DFT results

NaN3 (R-3m), at 2.5 GPa by PBE0@PBE -> calculated band gap 5.94 eV
AgCuAl (P3m1), on the lattice of PtCuAl by GGA-PBEsol -> resistivity from phonons at 300 K (in the basal plane) 6.986 μΩ cm, resistivity from phonons at 300 K (along c) 5.696 μΩ cm, electron-phonon coupling constant λ 0.320, electrons' mean free path at 300 K 14.93 nm
Sc2InN3 (Immm) by GGA-PBEsol -> bulk modulus 201 GPa
rock-salt lead selenide (Fm-3m), at 8 GPa by GGA-PBEsol -> longitudinal speed of sound in a polycrystal 3.818 km/s, transverse speed of sound in a polycrystal 1.984 km/s, elastic Debye temperature 225.3 K; vs experiment: PbSe (Fm-3m) at ambient pressure: transverse speed of sound 1750 m/s (300 K, ultrasonic pulse-echo); PbSe (NaCl type, Fm-3m) at ambient pressure: longitudinal speed of sound 3220 m/s; PbSe (cubic, Fm-3m) at ambient pressure: Debye temperature 138 K (single crystal)
AlBNP (P3m1) by WC -> volume 11.5 Å³ per atom
hafnium titanium silicide HfTiSi (R3m) by PET-OMat-S (machine-learned potential) -> formation energy -0.18 eV per atom
calcium beryllium phosphide CaBe₂P₂ (P-3m1) by r²SCAN -> electron effective mass 0.42 electron masses
Ti₂TaRu₃ intermetallic (P4/mmm) by GGA-PBEsol (remark: doubtful) -> density of states within about 0.2 eV of the Fermi level 0.539 states/eV per atom
potassium sodium indium fluoride K₂NaInF₆ (Fm-3m) by optB88-vdW -> volume 15.9 Å³ per atom
cubic boron arsenide, uniaxially strained by -1.5% along [110] by optB88-vdW -> calculated band gap 1.24 eV; vs experiment: unstrained BAs (cubic (zinc blende), F-43m): band gap 1.82 eV (single crystal, 300 K, UV-visible absorption)
GaInBP3 (P3m1) by GGA-PBEsol -> formation energy -0.02 eV per atom
hcp yttrium (P6₃/mmc) by MEAM (force field) -> volume 33.2 Å³ per atom; vs experiment: volume 33.18 Å³/atom (diffraction)